Simulation summary

AlN [Fm-3m], (110) surface, 10.0 Å film / PBEsol / surface energy σ: 3.41 J m-2
ZnSn$_{2}$O$_{5}$(001) surface [Cmcm, #63], film thickness 5.2 Å / LAK (remark: doubtful: it includes the strain energy of another functional's geometry) / surface energy σ: 2.06 J m-2
Hg$_{2}$Zn$_{3}$S$_{4}$Se(11-20) surface [R3m, #160], film thickness 7.9 Å / PBE+D3(BJ) / theoretical minimum direct band gap: 1.645 eV
MoN [P63/mmc], (10-10) surface, 4.9 Å film / PBEsol / surface energy σ: 2.20 J m-2
InBP$_{2}$(11-20) surface [P3m1, #156], film thickness 3.7 Å / WC (remark: doubtful: it includes the strain energy of another functional's geometry) / surface energy σ: 0.20 J m-2
GeSi$_{3}$(010) surface [Pmc2$_{1}$, #26], hydrogen-terminated film, 13.4 Å thick / HSE06@PBE / theoretical minimum direct band gap: 1.324 eV
AlBNP [P3m1, #156], neutral H interstitial, 36-atom supercell, referenced to the pure elements / PBE+D3 (remark: doubtful: it includes the strain energy of another functional's geometry) / ΔE$_{f}$: -0.61 eV
hcp zinc [P6$_{3}$/mmc, #194] / MS2 / volume per atom: 14.1 Å3/atom [experiment: volume = 15.21 Å³/atom (diffraction)]
δ-zinc chloride(100) surface, film thickness 6.4 Å / PBEsol / ionisation energy: 7.40 eV
defect chalcopyrite mercury gallium selenide, Sn incorporated on the Ga sublattice (site 2 of 2), site fraction 1/10 / PBE+D3(BJ) / cell spin magnetic moment: 0.925 μB / largest atomic spin magnetic moment: 0.155 μB
In$_{3}$AlGa$_{2}$P$_{3}$As$_{3}$ [Cm, #8] / PBEsol / a-axis lattice constant: 7.044 Å / unit cell dimension b: 12.22 Å / c-axis length: 7.096 Å
rock-salt lead telluride, Se incorporated on the Te sublattice, site fraction 1/16 / SevenNet-l3i5 (machine-learned potential) / ΔE$_{sub}$: -0.22 eV
Sn2Ge6S3Se5 [Pm] / rev-vdW-DF2 / average interlayer spacing: 11.18 Å
SiGe$_{7}$ [P-43m, #215] / PBEsol / bulk modulus K: 71 GPa
HfTaZrN$_{3}$ [P3m1, #156], O incorporated on the N sublattice (next to 3 Hf and 3 Zr), with 8.33% oxygen / PBEsol / a-axis lattice constant: 3.162 Å / c-axis length: 7.751 Å / average bond length at the dopant site (6 nearest neighbors): 2.321 Å / relative change in mean atomic volume: 0.160 %
CuAl$_{7}$(11-20) surface [R-3m, #166], film thickness 4.3 Å / PBE / WF: 4.23 eV
HfZrO$_{4}$ (HZO) [P2$_{1}$, #4], (100) face, film thickness 15.3 Å / PBEsol / ionisation energy: 7.33 eV
In$_{3}$P$_{2}$As [P3m1, #156], neutral vacant P site (site 2 of 2), 24-atom supercell, referenced to the pure elements / SevenNet-l3i5 (machine-learned potential) / ΔE$_{f}$: 2.16 eV
FeB-type titanium monosilicide(100) surface, film thickness 9.8 Å / PBEsol / density of states within about 0.2 eV of the Fermi energy: 0.587 states/eV per atom
tetragonal CsAuBr3 perovskite [I4/mmm], Se substituting for Br (5-fold site), 1 in 18 / r2SCAN / a-axis lattice constant: 7.825 Å / c-axis length: 11.46 Å / average distance from the impurity site to its closest neighbour: 2.354 Å / relative change in mean atomic volume: 0.402 %
YScSi2O7 [C2], Ga substituting for Si, 1 in 6 / HSEsol / theoretical maximum bandgap in the neighbourhood of the Fermi energy: 4.798 eV / theoretical gap between the highest occupied and lowest unoccupied levels: 1.588 eV / cell spin magnetic moment: 1 μB / largest atomic spin magnetic moment: 0.681 μB
SnSiO$_{4}$(100) surface [P-42$_{1}$m, #113], film thickness 4.4 Å / HSE06@PBE / electron affinity (EA): 4.69 eV
NaCuSe [P4/nmm, #129] / r2SCAN / theoretical minimum direct band gap: 0.615 eV
rhombohedral LaAlO3 [R-3c] / PBEsol / bulk modulus K: 196 GPa [experiment: bulk modulus = 177 GPa (rhombohedral perovskite, XRD)]
WGe$_{2}$ (tungsten digermanide) [I4/mmm, #139], (101) face, film thickness 9.3 Å / PBE / surface energy σ: 1.43 J m-2
GaAl$_{5}$AsP$_{5}$ [Pmm2, #25] / LDA / conduction-band effective mass: 0.32 m_e
Zn₃SSeTe [P3m1, #156], substitutional bismuth on the sulfur site (BiS) (site 2 of 2), 1 in every 6 substituted / LDA (remark: doubtful: the moment doesn't fit the electron count, so bands are partly filled on this k-mesh) / cell spin magnetic moment: 0.851 μB / largest atomic spin magnetic moment: 0.417 μB
Ge$_{2}$SeTe [Pmc2$_{1}$, #26], two-dimensional (2D) nanosheet, 1L / r2SCAN+rVV10 / formation energy: 0.03 eV/atom
CoPtGeSi(010) surface [Pmc2$_{1}$, #26], film thickness 12.1 Å / r2SCAN+rVV10 (remark: doubtful: it includes the strain energy of another functional's geometry) / surface energy σ: 2.18 J m-2
Fe2Co3Cu3 [P4mm], neutral Co vacancy (next to 4 Co, 4 Cu and 4 Fe), 32-atom cell / r2SCAN / density of states within about 0.4 eV of the Fermi energy: 0.603 states/eV per atom / spin polarisation near the Fermi level: -56.53 % / cell spin magnetic moment: 42.59 μB / largest atomic spin magnetic moment: 2.977 μB
Al$_{4}$PAs$_{3}$ [Amm2, #38] / PBEsol / a-axis lattice constant: 3.978 Å / unit cell dimension b: 7.952 Å / c-axis length: 11.24 Å
rutile hafnium oxide / r2SCAN / volume per atom: 12.4 Å3/atom [experiment: HfO2 (P21/c): volume = 11.53 Å³/atom (diffraction)]